First-principles data

Task: estimate the PBEsol result for Bi substituting for Ir in RhIr2Te6 (C2/m) (1 in 12).
Answer: ΔE_sub 1.97 eV

Q: What does PBEsol give for Nb3Te4 (P63/m, no. 176)?
A: The V/N is 25.1 Å³/atom.
In experiments on it, the volume is 25.69 Å³/atom (diffraction).